Computed values

* Hf2GeN4 in Imma, no. 74: r2SCAN total magnetic moment per atom 0.0 μB per atom
* B31 MnP: r2SCAN bulk elastic modulus 107 GPa; vs experimental value: bulk modulus = 116 GPa (MnP-type orthorhombic, high-pressure diffraction)
* Ti3SiC in Cmcm, no. 63: r2SCAN density ρ 4.51 g cm⁻³, energy relative to competing phases 8 meV atom⁻¹, energy of cohesion 6.13 eV/atom, total DOS at the Fermi energy 0.61 per eV per atom
* Sr2Sc2O5 in Pmma, no. 51: r2SCAN volume 14 A^3/atom
* NaRaP in P-62m, no. 189: r2SCAN total magnetic moment per atom 0.0 μB per atom
* VCu in P21/m: r2SCAN ΔE_f 0.0 eV/atom
* NbInAl2 in Pmma, no. 51, spin-paired calculation: r2SCAN volume 19 A^3/atom
* BaCaB4C4 in P2/c, no. 13: r2SCAN density ρ 3.65 g cm⁻³, energy relative to competing phases 66 meV atom⁻¹, energy of cohesion 6.25 eV/atom, total DOS at the Fermi energy 0.06 per eV per atom
* Y2CuHfO6 in Ibca, no. 73: r2SCAN total magnetic moment per atom 0.0 μB per atom
* ScIn3O3 in P-3, no. 147: r2SCAN ΔE_f -2.0 eV/atom
* Cr4Pd in I4/m, no. 87: optB86b-vdW density ρ 8.32 g cm⁻³, energy relative to competing phases 172 meV atom⁻¹, total DOS at the Fermi energy 0.89 per eV per atom
* LaMoN3 in P4mm, (001) surface: r2SCAN E_surf 1.4 J/m2
* YSbSe4 in Pnma, no. 62: HSE06+D3 total magnetic moment per atom 0.0 μB per atom
* TiRu3B2 in Cm, no. 8: r2SCAN total magnetic moment per atom 0.1 μB per atom
* Fe2MoO6 in Pbcn: r²SCAN+U ΔE_f -1.7 eV/atom
* InTi2RuO5 in Pmma, no. 51: r²SCAN+U total magnetic moment per atom 0.0 μB per atom
* Tl2MnF6 in F-43m: r2SCAN density ρ 6.23 g cm⁻³, energy of cohesion 3.71 eV/atom
* CaLa3Mn2TiNbO12 in P2_1, no. 4: r²SCAN+U density ρ 5.83 g cm⁻³, energy relative to competing phases 0 meV atom⁻¹
* W2Si in I4/mcm, no. 140: r2SCAN volume 14 A^3/atom
* MnPd4Te in I4/mmm, no. 139: r2SCAN density ρ 9.36 g cm⁻³, energy relative to competing phases 101 meV atom⁻¹, energy of cohesion 3.96 eV/atom, total DOS at the Fermi energy 0.51 per eV per atom
* AgRuO(PO4) in Pmc2_1, no. 26: r²SCAN+rVV10 density ρ 5.78 g cm⁻³, energy relative to competing phases 78 meV atom⁻¹, energy of cohesion 4.93 eV/atom
* FeNi3Al2 in P-3m1, no. 164: r2SCAN volume 12 A^3/atom
* SiTeO5 in P21/c: r²SCAN+rVV10 density ρ 5.84 g cm⁻³, energy relative to competing phases 172 meV atom⁻¹, energy of cohesion 4.80 eV/atom
* Fe3Rh4 in C2/m, no. 12, (20-1) surface: r2SCAN E_surf 2.2 J/m2
* AgVO2(NO3) in P21/m: HSE06+D3 (remark: the magnetic order is undecided) total magnetic moment per atom 0.1 μB per atom
* ZrSbAs in Pnnm, no. 58: r²SCAN+rVV10 density ρ 7.25 g cm⁻³, energy relative to competing phases 111 meV atom⁻¹, energy of cohesion 4.74 eV/atom, total DOS at the Fermi energy 0.19 per eV per atom
* GaAl2BN4 in Pmn2_1, no. 31: r2SCAN density ρ 4.23 g cm⁻³, energy relative to competing phases 153 meV atom⁻¹, energy of cohesion 5.59 eV/atom
* Sr2MnCrAsO3 in P4/nmm: r2SCAN density ρ 5.36 g cm⁻³, energy relative to competing phases -29 meV atom⁻¹, energy of cohesion 4.95 eV/atom
* LiMoAsS in P63mc: HSE06 theoretical smallest valence-to-conduction band separation at the same k-point 1.86 eV
* ZnGaAlO4 in P3m1, no. 156: r2SCAN density ρ 5.31 g cm⁻³, energy relative to competing phases 109 meV atom⁻¹, energy of cohesion 5.10 eV/atom
* Mn4BeAlB4 in Pmma, no. 51: r2SCAN density ρ 5.51 g cm⁻³, energy relative to competing phases 41 meV atom⁻¹, energy of cohesion 4.87 eV/atom, total DOS at the Fermi energy 0.39 per eV per atom
* LiBa4LaIr2O12 in R-3m, no. 166: r2SCAN total magnetic moment per atom 0.0 μB per atom